Relaxed structures from a DFT study of interstitial As in ZrO2 (Pca21)

They can include metastable forms and reference structures, such as a clean host or a free molecule. Learned potentials proposed many of the starting structures, and made any amorphous part.

A periodic cell (AsO64Zr32, charge -5), relaxed in HSE06:
97
Lattice="10.5722 0 0 5.2861 -10.1442 0 5.2861 0 -10.1948" pbc="T T T"
Zr 10.766 -3.904 -10.17
O 12.019 -0.244 -9.094
O 20.004 -10.034 -8.998
O 12.099 -5.262 -8.973
O 17.361 -5.301 -8.979
O 6.782 -0.201 -8.955
O 14.719 -10.016 -8.918
O 9.419 -4.956 -8.911
O 14.712 -4.938 -8.94
O 13.967 -7.332 -8.693
O 16.627 -8.008 -8.451
O 11.345 -7.992 -8.426
O 8.677 -7.324 -8.365
O 6.032 -2.943 -8.382
O 8.667 -2.277 -8.415
O 13.971 -2.248 -8.425
O 11.319 -2.936 -8.349
Zr 18.378 -9.087 -7.843
Zr 15.675 -6.361 -7.703
Zr 7.796 -3.953 -7.704
Zr 5.197 -1.208 -7.689
Zr 13.17 -8.845 -7.585
Zr 10.465 -6.337 -7.645
Zr 13.115 -3.944 -7.613
Zr 10.428 -1.246 -7.626
O 12.037 -0.571 -6.661
O 9.332 -9.99 -6.499
O 14.699 -7.68 -6.48
O 11.79 -5.219 -6.464
O 6.538 -5.321 -6.423
O 14.499 -5.007 -6.388
O 9.208 -4.828 -6.413
O 6.569 -0.237 -6.422
O 14.4 -10.122 -6.333
O 12.315 -7.899 -5.981
O 7.222 -2.959 -5.862
O 4.599 -2.245 -5.858
O 9.913 -7.167 -5.787
O 12.601 -2.958 -5.751
O 9.889 -2.248 -5.805
As 7.298 -8.316 -5.438
Zr 10.759 -8.987 -5.184
Zr 13.372 -1.084 -5.162
Zr 8.18 -6.029 -5.062
Zr 5.41 -3.991 -5.121
Zr 10.846 -3.916 -5.141
Zr 8.04 -1.277 -5.105
Zr 15.452 -8.745 -4.864
Zr 13.509 -6.464 -4.853
O 15.491 -6.686 -4.498
O 9.357 -9.971 -3.871
O 12 -5.288 -3.854
O 6.646 -0.196 -3.923
O 6.789 -5.125 -3.822
O 9.429 -4.85 -3.825
O 11.881 -0.406 -3.824
O 14.496 -10.13 -3.729
O 14.568 -4.644 -3.75
O 11.296 -7.955 -3.333
O 6.021 -2.831 -3.315
O 8.655 -2.256 -3.276
O 11.282 -2.965 -3.23
O 3.322 -2.116 -3.196
O 8.61 -7.133 -3.083
O 16.293 -8.25 -2.763
Zr 7.677 -8.961 -2.695
Zr 13.086 -8.922 -2.593
O 13.697 -6.937 -2.634
Zr 10.461 -6.259 -2.588
Zr 13.064 -3.871 -2.564
Zr 5.114 -1.18 -2.607
Zr 10.453 -1.225 -2.57
Zr 5.074 -6.252 -2.511
Zr 7.783 -3.866 -2.532
O 6.536 -0.187 -1.391
O 14.494 -9.974 -1.276
O 9.167 -9.925 -1.323
O 6.528 -5.244 -1.299
O 11.824 -5.246 -1.292
O 9.203 -4.851 -1.294
O 1.306 -0.266 -1.292
O 3.931 -4.814 -1.218
O 7.301 -7.992 -0.76
O 9.99 -7.232 -0.77
O 1.978 -2.892 -0.682
O 7.242 -2.887 -0.734
O 4.648 -2.17 -0.708
O 9.914 -2.232 -0.731
O 12.552 -8.057 -0.629
O 4.687 -7.197 -0.53
Zr 5.562 -8.974 -0.09
Zr 10.748 -8.996 -0.066
Zr 8.14 -6.273 -0.128
Zr 13.446 -6.321 -0.078
Zr 8.158 -1.204 -0.062
Zr 10.794 -3.923 -0.011
Zr 2.864 -1.168 -0.03

A periodic cell (AsO64Zr32, charge -4, net moment 1 μB), relaxed in DD-RSH-CAM with forces of up to 0.10 eV/Å left:
97
Lattice="10.5722 0 0 5.2861 -10.1442 0 5.2861 0 -10.1948" pbc="T T T"
Zr 18.709 -6.338 -10.193
Zr 10.745 -3.915 -10.179
Zr 8.12 -1.175 -10.191
O 12.056 -0.209 -9.104
O 20.042 -10.065 -8.977
O 12.097 -5.251 -8.972
O 17.371 -5.269 -8.955
O 14.744 -10.025 -8.894
O 9.423 -4.96 -8.912
O 14.724 -4.951 -8.949
O 6.818 -0.166 -8.917
O 13.987 -7.352 -8.707
O 16.676 -7.966 -8.489
O 11.376 -7.959 -8.354
O 8.715 -7.35 -8.391
O 6.049 -2.916 -8.41
O 11.328 -2.928 -8.38
O 8.683 -2.278 -8.421
O 13.996 -2.267 -8.439
Zr 18.411 -9.118 -7.846
Zr 15.714 -6.335 -7.724
Zr 7.797 -3.924 -7.678
Zr 10.461 -6.307 -7.637
Zr 13.108 -3.92 -7.632
Zr 5.231 -1.215 -7.636
Zr 10.443 -1.248 -7.6
Zr 13.211 -8.84 -7.544
O 12.078 -0.606 -6.685
O 9.338 -10.004 -6.484
O 14.735 -7.629 -6.517
O 6.563 -5.291 -6.419
O 11.836 -5.266 -6.442
O 14.522 -4.938 -6.417
O 9.221 -4.843 -6.404
O 6.577 -0.225 -6.391
O 14.437 -10.099 -6.318
O 7.22 -2.921 -5.876
O 12.44 -8.004 -5.782
O 9.942 -7.19 -5.802
O 12.589 -2.976 -5.769
O 9.888 -2.261 -5.815
O 4.598 -2.247 -5.848
As 7.282 -8.345 -5.472
Zr 10.743 -8.986 -5.15
Zr 5.434 -3.987 -5.096
Zr 10.853 -3.92 -5.117
Zr 8.062 -1.249 -5.11
Zr 13.367 -1.095 -5.147
Zr 13.524 -6.3 -5.012
Zr 8.193 -6.038 -5.045
Zr 15.433 -8.561 -4.814
O 15.55 -6.543 -4.58
O 9.355 -9.993 -3.859
O 6.654 -0.215 -3.879
O 12.018 -5.301 -3.831
O 6.836 -5.092 -3.824
O 9.451 -4.867 -3.825
O 11.909 -0.416 -3.766
O 14.465 -10.008 -3.741
O 14.549 -4.64 -3.722
O 11.24 -8.004 -3.284
O 6.017 -2.833 -3.31
O 8.661 -2.22 -3.303
O 11.271 -2.95 -3.249
O 3.316 -2.142 -3.222
O 8.614 -7.148 -3.121
O 13.803 -7.252 -2.995
O 5.802 -8.16 -2.857
Zr 7.685 -8.963 -2.674
Zr 10.452 -6.28 -2.572
Zr 5.072 -1.215 -2.593
Zr 10.436 -1.192 -2.574
Zr 12.956 -9.033 -2.516
Zr 5.047 -6.247 -2.538
Zr 13.034 -3.863 -2.548
Zr 7.794 -3.839 -2.52
O 9.11 -9.963 -1.29
O 14.425 -10.016 -1.267
O 11.794 -5.253 -1.28
O 6.477 -5.232 -1.311
O 9.166 -4.876 -1.298
O 6.447 -0.181 -1.349
O 3.845 -4.93 -1.237
O 1.228 -0.23 -1.249
O 7.26 -7.974 -0.75
O 9.949 -7.253 -0.784
O 9.891 -2.266 -0.779
O 12.516 -8.013 -0.702
O 1.956 -2.874 -0.703
O 7.218 -2.878 -0.743
O 4.598 -2.231 -0.739
O 4.618 -7.259 -0.605
Zr 8.125 -6.282 -0.115
Zr 5.557 -8.96 -0.031
Zr 10.709 -8.974 -0.033
Zr 10.785 -3.917 -0.016
Zr 8.169 -1.25 -0.026

A periodic cell (AsO64Zr32, charge -5), relaxed in DD-RSH-CAM with forces of up to 0.21 eV/Å left:
97
Lattice="10.5722 0 0 5.2861 -10.1442 0 5.2861 0 -10.1948" pbc="T T T"
Zr 10.758 -3.906 -10.165
O 12.061 -0.216 -9.108
O 20.036 -10.059 -8.988
O 17.397 -5.277 -8.973
O 12.134 -5.239 -8.974
O 14.752 -10.039 -8.915
O 9.453 -4.972 -8.893
O 14.751 -4.966 -8.925
O 6.814 -0.178 -8.94
O 13.987 -7.355 -8.699
O 16.645 -7.993 -8.462
O 11.357 -7.969 -8.443
O 8.694 -7.346 -8.387
O 6.047 -2.922 -8.409
O 11.334 -2.914 -8.378
O 8.682 -2.297 -8.44
O 13.988 -2.265 -8.443
Zr 18.4 -9.094 -7.844
Zr 15.684 -6.377 -7.673
Zr 7.8 -3.941 -7.692
Zr 5.213 -1.216 -7.665
Zr 13.173 -8.84 -7.574
Zr 10.467 -6.342 -7.625
Zr 13.119 -3.937 -7.602
Zr 10.432 -1.258 -7.616
O 12.034 -0.571 -6.668
O 9.325 -10.006 -6.493
O 14.699 -7.689 -6.474
O 11.755 -5.18 -6.476
O 6.519 -5.295 -6.415
O 14.475 -5.015 -6.377
O 9.181 -4.835 -6.397
O 6.554 -0.212 -6.409
O 14.386 -10.128 -6.322
O 12.296 -7.87 -6.008
O 7.208 -2.93 -5.884
O 4.583 -2.262 -5.878
O 9.899 -7.178 -5.804
O 12.589 -2.948 -5.762
O 9.88 -2.26 -5.825
As 7.28 -8.303 -5.466
Zr 10.759 -8.98 -5.172
Zr 13.36 -1.081 -5.156
Zr 5.401 -3.986 -5.108
Zr 10.838 -3.908 -5.126
Zr 8.032 -1.275 -5.091
Zr 8.181 -6.02 -5.043
Zr 15.43 -8.746 -4.855
Zr 13.506 -6.476 -4.839
O 15.48 -6.698 -4.486
O 9.362 -9.976 -3.873
O 12.017 -5.273 -3.851
O 6.655 -0.186 -3.916
O 6.798 -5.108 -3.825
O 9.448 -4.866 -3.815
O 11.901 -0.406 -3.796
O 14.508 -10.138 -3.716
O 14.581 -4.65 -3.722
O 11.308 -7.937 -3.358
O 6.028 -2.81 -3.339
O 8.668 -2.276 -3.3
O 11.293 -2.952 -3.246
O 3.33 -2.133 -3.228
O 8.621 -7.143 -3.105
O 16.298 -8.246 -2.785
Zr 7.673 -8.956 -2.683
Zr 13.075 -8.93 -2.579
O 13.694 -6.951 -2.646
Zr 10.465 -6.266 -2.578
Zr 13.067 -3.869 -2.556
Zr 5.103 -1.182 -2.604
Zr 10.462 -1.228 -2.558
Zr 5.055 -6.266 -2.503
Zr 7.779 -3.861 -2.52
O 6.502 -0.165 -1.393
O 14.475 -9.991 -1.265
O 9.142 -9.944 -1.314
O 6.503 -5.233 -1.298
O 11.809 -5.238 -1.29
O 9.18 -4.867 -1.286
O 1.282 -0.254 -1.269
O 3.906 -4.834 -1.201
O 7.288 -7.973 -0.772
O 9.977 -7.249 -0.791
O 7.227 -2.867 -0.757
O 9.905 -2.259 -0.756
O 1.968 -2.873 -0.708
O 4.633 -2.191 -0.736
O 12.536 -8.037 -0.649
O 4.67 -7.219 -0.553
Zr 5.565 -8.968 -0.076
Zr 10.745 -8.986 -0.059
Zr 8.141 -6.28 -0.111
Zr 13.447 -6.328 -0.059
Zr 8.168 -1.222 -0.052
Zr 10.799 -3.927 -0.004
Zr 2.86 -1.173 -0.018
